{"compound": "LaIn3", "space_group": "Pm-3m", "system": "+4.5% uniaxial strain along [110]", "method": "PBEsol", "mass density [g cm⁻³]": 7.545, "avg. NN distance rNN [Å]": 3.300, "shortest In nearest-neighbour distance [Å]": 3.300, "longest In bond length in the first coordination shell [Å]": 3.477, "average strain perpendicular to the loading direction [%]": -1.154}
{"compound": "Cu3Al2GaO6", "space_group": "C2/m", "method": "PBEsol", "mass density [g cm⁻³]": 5.532, "avg. NN distance rNN [Å]": 1.873, "cell parameter a [Å]": 5.010, "b lattice parameter [Å]": 8.677, "lattice constant c [Å]": 5.908, "β (conventional cell) [°]": 106.4}
{"compound": "Rb2O6IBr", "space_group": "R3m", "method": "PBEsol", "mass density [g cm⁻³]": 4.405, "avg. NN distance rNN [Å]": 2.010, "cell parameter a [Å]": 6.240, "lattice constant c [Å]": 15.89, "mean interatomic distance between bromine and its 3 nearest neighbouring atoms [Å]": 1.691, "mean interatomic distance between iodine and its 3 nearest neighbouring atoms [Å]": 1.822}
{"compound": "half-Heusler HfPtGe", "space_group": "F-43m", "method": "PBEsol", "mass density [g cm⁻³]": 13.06, "avg. NN distance rNN [Å]": 2.641, "cell parameter a [Å]": 6.100, "⟨d⟩ from the Hf site to its 4 NNs [Å]": 2.641}
{"compound": "WAlN2", "space_group": "P3m1", "method": "r²SCAN", "mass density [g cm⁻³]": 8.963, "avg. NN distance rNN [Å]": 1.894, "cell parameter a [Å]": 2.976, "lattice constant c [Å]": 5.770, "⟨d⟩ from the Al site to its 4 NNs [Å]": 1.846}
{"compound": "BaCd2Sb2", "space_group": "P-3m1", "observed": "a = 4.77, c = 8.08 Å (single crystal, single-crystal X-ray diffraction)", "method": "PBEsol", "mass density [g cm⁻³]": 6.396, "avg. NN distance rNN [Å]": 2.995, "cell parameter a [Å]": 4.771, "lattice constant c [Å]": 7.977, "⟨d⟩ from the Sb site to its 4 NNs [Å]": 2.901}
{"compound": "Ga2AlAs3", "space_group": "I-4m2", "method": "PBEsol", "remark": "doubtful", "mass density [g cm⁻³]": 4.753}
{"compound": "Li2CuGe", "space_group": "F-43m", "method": "PBEsol", "mass density [g cm⁻³]": 4.895, "avg. NN distance rNN [Å]": 2.547, "cell parameter a [Å]": 5.883, "⟨d⟩ from the Ge site to its 8 NNs [Å]": 2.547}
{"compound": "TiMoN", "space_group": "I41md", "method": "PBEsol", "mass density [g cm⁻³]": 7.391, "avg. NN distance rNN [Å]": 2.036, "cell parameter a [Å]": 4.186, "lattice constant c [Å]": 8.092, "⟨d⟩ from the Ti site to its 3 NNs [Å]": 2.071}
{"compound": "AlNi", "space_group": "R-3m", "observed": "AlNi (B2, Pm-3m): density = 5.9 g/cm³", "method": "PBEsol", "mass density [g cm⁻³]": 5.829, "avg. NN distance rNN [Å]": 2.482, "cell parameter a [Å]": 2.702, "lattice constant c [Å]": 11.59, "⟨d⟩ from the Ni site to its 12 NNs [Å]": 2.592}
{"compound": "SrCa", "space_group": "P4/mmm", "method": "PBEsol", "mass density [g cm⁻³]": 2.302, "avg. NN distance rNN [Å]": 4.015, "mean interatomic distance between calcium and its 12 nearest neighbouring atoms [Å]": 4.023, "mean interatomic distance between strontium and its 12 nearest neighbouring atoms [Å]": 4.023}
{"compound": "K2Te", "space_group": "Fm-3m", "system": "+1% biaxial strain in the (001) plane", "observed": "unstrained K2Te (fluorite, Fm-3m): density = 2.51 g/cm³ (X-ray)", "method": "PBEsol", "mass density [g cm⁻³]": 2.562, "avg. NN distance rNN [Å]": 3.512, "shortest Te nearest-neighbour distance [Å]": 3.512, "longest Te bond length in the first coordination shell [Å]": 3.512, "(001) out-of-plane strain [%]": -0.811}
{"compound": "InSn", "space_group": "P4/mmm", "method": "r²SCAN", "mass density [g cm⁻³]": 7.200, "avg. NN distance rNN [Å]": 3.252, "mean interatomic distance between indium and its 12 nearest neighbouring atoms [Å]": 3.371, "mean interatomic distance between tin and its 12 nearest neighbouring atoms [Å]": 3.371}
{"compound": "Y2TlAg", "space_group": "Fm-3m", "method": "PBEsol", "mass density [g cm⁻³]": 8.246, "avg. NN distance rNN [Å]": 3.176, "cell parameter a [Å]": 7.335, "mean interatomic distance between thallium and its 8 nearest neighbouring atoms [Å]": 3.176, "mean interatomic distance between silver and its 8 nearest neighbouring atoms [Å]": 3.176}
{"compound": "HfPdPb", "space_group": "F-43m", "method": "PBEsol", "mass density [g cm⁻³]": 12.70, "avg. NN distance rNN [Å]": 2.755, "cell parameter a [Å]": 6.361, "⟨d⟩ from the Pb site to its 4 NNs [Å]": 2.755}
{"compound": "CsCl-type MgPd", "system": "+2% (001) biaxial strain", "method": "r²SCAN", "mass density [g cm⁻³]": 6.891, "avg. NN distance rNN [Å]": 2.737, "shortest Pd nearest-neighbour distance [Å]": 2.737, "longest Pd bond length in the first coordination shell [Å]": 2.737, "(001) out-of-plane strain [%]": -3.775}
{"compound": "LuTiRu2", "space_group": "Fm-3m", "method": "PBEsol", "mass density [g cm⁻³]": 11.14, "avg. NN distance rNN [Å]": 2.740, "cell parameter a [Å]": 6.329, "mean interatomic distance between lutetium and its 8 nearest neighbouring atoms [Å]": 2.740, "mean interatomic distance between titanium and its 8 nearest neighbouring atoms [Å]": 2.740}
{"compound": "AlBAs2", "space_group": "R3m", "method": "PBEsol", "mass density [g cm⁻³]": 4.287, "avg. NN distance rNN [Å]": 2.180, "cell parameter a [Å]": 3.678, "lattice constant c [Å]": 18.61, "average first-shell bond length around the As site [Å]": 2.239}
{"compound": "Sn3Se2Te", "space_group": "P-3m1", "method": "PBEsol", "mass density [g cm⁻³]": 6.380, "avg. NN distance rNN [Å]": 3.007, "cell parameter a [Å]": 4.291, "lattice constant c [Å]": 10.47, "⟨d⟩ from the Sn site to its 6 NNs [Å]": 3.032}
{"compound": "OsSe2", "space_group": "P42/mnm", "method": "r²SCAN", "mass density [g cm⁻³]": 9.431, "avg. NN distance rNN [Å]": 2.448, "cell parameter a [Å]": 5.623, "lattice constant c [Å]": 3.878, "⟨d⟩ from the Se site to its 3 NNs [Å]": 2.462}
{"compound": "ZnO", "space_group": "F-43m", "system": "+1.5% (001) biaxial strain", "observed": "unstrained ZnO (zincite, P63mc): density = 5.675 g/cm³ (at STP)", "method": "PBEsol", "mass density [g cm⁻³]": 5.704, "avg. NN distance rNN [Å]": 1.975, "shortest Zn nearest-neighbour distance [Å]": 1.975, "longest Zn bond length in the first coordination shell [Å]": 1.975, "(001) out-of-plane strain [%]": -2.400}
{"compound": "CaBe2P2", "space_group": "P-3m1", "observed": "a = 3.76, c = 6.641 Å (Guinier X-ray powder diffraction)", "method": "PBEsol", "mass density [g cm⁻³]": 2.548, "avg. NN distance rNN [Å]": 2.349, "cell parameter a [Å]": 3.715, "lattice constant c [Å]": 6.547, "⟨d⟩ from the Be site to its 7 NNs [Å]": 2.425}
{"compound": "Li8I7Cl", "space_group": "Fm-3m", "method": "r²SCAN", "mass density [g cm⁻³]": 3.943, "avg. NN distance rNN [Å]": 2.909, "cell parameter a [Å]": 11.82, "mean interatomic distance between chlorine and its 6 nearest neighbouring atoms [Å]": 2.835, "mean interatomic distance between iodine and its 6 nearest neighbouring atoms [Å]": 2.972}
{"compound": "HfGeN2", "space_group": "P-6m2", "method": "PBEsol", "mass density [g cm⁻³]": 9.454, "avg. NN distance rNN [Å]": 2.265, "cell parameter a [Å]": 3.123, "lattice constant c [Å]": 5.803, "⟨d⟩ from the Ge site to its 6 NNs [Å]": 2.424}
{"compound": "CdBeSeTe", "space_group": "P3m1", "method": "PBEsol", "mass density [g cm⁻³]": 5.453, "avg. NN distance rNN [Å]": 2.458, "cell parameter a [Å]": 4.063, "lattice constant c [Å]": 6.988, "⟨d⟩ from the Be site to its 4 NNs [Å]": 2.417}
{"compound": "Y4Sb3P", "space_group": "Pm-3m", "method": "PBEsol", "mass density [g cm⁻³]": 5.765, "avg. NN distance rNN [Å]": 3.003, "cell parameter a [Å]": 6.005, "mean interatomic distance between antimony and its 6 nearest neighbouring atoms [Å]": 3.003, "mean interatomic distance between phosphorus and its 6 nearest neighbouring atoms [Å]": 3.003}
{"compound": "NiAs-type IrSn", "observed": "a = 3.99 Å (NiAs type)", "method": "PBEsol", "mass density [g cm⁻³]": 13.45, "avg. NN distance rNN [Å]": 2.690, "cell parameter a [Å]": 3.980, "lattice constant c [Å]": 5.597, "⟨d⟩ from the Ir site to its 8 NNs [Å]": 2.717}
{"compound": "L12 Pt3Zn", "observed": "a = 3.89 Å (L1_2, stable below about 800 C)", "method": "r²SCAN", "mass density [g cm⁻³]": 18.28, "avg. NN distance rNN [Å]": 2.754, "cell parameter a [Å]": 3.895, "⟨d⟩ from the Zn site to its 12 NNs [Å]": 2.754}
{"compound": "LaI2", "space_group": "Fm-3m", "method": "r²SCAN", "mass density [g cm⁻³]": 5.391, "avg. NN distance rNN [Å]": 3.399, "cell parameter a [Å]": 7.851, "⟨d⟩ from the I site to its 4 NNs [Å]": 3.399}
{"compound": "AuCuIn", "space_group": "F-43m", "method": "r²SCAN", "mass density [g cm⁻³]": 10.38, "avg. NN distance rNN [Å]": 2.691, "cell parameter a [Å]": 6.216, "⟨d⟩ from the Cu site to its 4 NNs [Å]": 2.691}
{"compound": "B2 AuZn", "system": "-0.8% (001) biaxial strain", "method": "PBEsol", "mass density [g cm⁻³]": 14.25, "avg. NN distance rNN [Å]": 2.708, "shortest Zn nearest-neighbour distance [Å]": 2.708, "longest Zn bond length in the first coordination shell [Å]": 2.708, "(001) out-of-plane strain [%]": 1.491}
{"compound": "HfMoCO", "space_group": "P3m1", "method": "PBEsol", "mass density [g cm⁻³]": 11.24, "avg. NN distance rNN [Å]": 2.210, "cell parameter a [Å]": 2.959, "lattice constant c [Å]": 5.895, "⟨d⟩ from the O site to its 6 NNs [Å]": 2.285}